Simulation summary

compound & space group & method & result & experimental value \\
\hline
bcc Rb & - & WC & density of states within about 0.2 eV of the Fermi level 0.890 states/eV per atom; mean Fermi velocity 7.321 10⁵ m/s & - \\
fcc Ir & Fm$\bar{3}$m, cubic & GFN1-xTB (tight binding) & volume 15.2 Å³ per atom & volume 14.15 Å³/atom (diffraction) \\